Computed values

According to r2SCAN+rVV10, PbHg2Se2 (C2/m, No. 12) has an average volume per atom of 28.1 Å^3/atom.
At the r2SCAN+U level, TiTaO4 (I4_1/a, No. 88) shows an average volume per atom of 11.4 Å^3/atom.
At the r2SCANh level, Zn2W3O8 (R3m, No. 160) shows an average volume per atom of 11.4 Å^3/atom.
At the r2SCAN+rVV10 level, YRuGaSb3 (Cmce, No. 64) shows an average volume per atom of 22.9 Å^3/atom.
At the LAK level, RbNa2P (Fm-3m) shows an average volume per atom of 24.1 Å^3/atom.
Measurements on Bi2O3 (Pccn) find a volume of 17.62 Å³/atom (293 K, diffraction). According to r2SCAN+rVV10, epsilon-Bi2O3 (Pccn) has an average volume per atom of 17.3 Å^3/atom.
According to r2SCAN+rVV10, Zn4As2Se (C2, No. 5) has an average volume per atom of 20.5 Å^3/atom.
According to r2SCAN+rVV10, MnVSe3F (Cm, No. 8) has an average volume per atom of 18.9 Å^3/atom.
At the r2SCAN level, Li3(B2H7)(BH4)2 (Cmmm) shows an average volume per atom of 8.9 Å^3/atom.
According to r2SCAN, Sr5GeP2 (P21/c) has an average volume per atom of 33.1 Å^3/atom.
According to HSE06, LiBa3RuIrO9 (P63mc) has an average volume per atom of 13.8 Å^3/atom.
At the r2SCAN level, ordered FeGa1.5Al2.5 (Pmmn, No. 59) shows an average volume per atom of 14.6 Å^3/atom.
At the r2SCAN level, ZrSnF8 (P4_2/m, No. 84) shows an average volume per atom of 18.2 Å^3/atom.
At the r2SCAN+rVV10 level, MgSn3As2Br2 (P-3m1, No. 164) shows an average volume per atom of 26.2 Å^3/atom.
At the r2SCAN level, FeHgSn2 (P-3m1) shows an average volume per atom of 22.8 Å^3/atom.
At the r2SCAN+rVV10 level, LaTe3 (Cmcm, No. 63) shows an average volume per atom of 32.3 Å^3/atom.
At the r2SCAN level, Hf3Ti2N6 (C2/m, No. 12) shows an average volume per atom of 11.5 Å^3/atom.
According to r2SCAN, Y4AgGa3 (Imma, No. 74) has an average volume per atom of 24.2 Å^3/atom.
According to r2SCAN+rVV10, Fe2ScSbS5 (P-1) has an average volume per atom of 21.2 Å^3/atom.
According to r2SCAN, Y2GeAs2 (P3m1, No. 156) has an average volume per atom of 24.6 Å^3/atom.
According to r2SCAN, GaSiBO5 (P1, No. 1) has an average volume per atom of 10.5 Å^3/atom.
At the r2SCAN level, Ag3GaSiO5 (P3) shows an average volume per atom of 19.5 Å^3/atom.
At the r2SCAN level, Sr2IrSiSe6 (P21) shows an average volume per atom of 26.0 Å^3/atom.
At the r2SCAN level, ScRhSi (Pnma, No. 62) shows an average volume per atom of 15.9 Å^3/atom.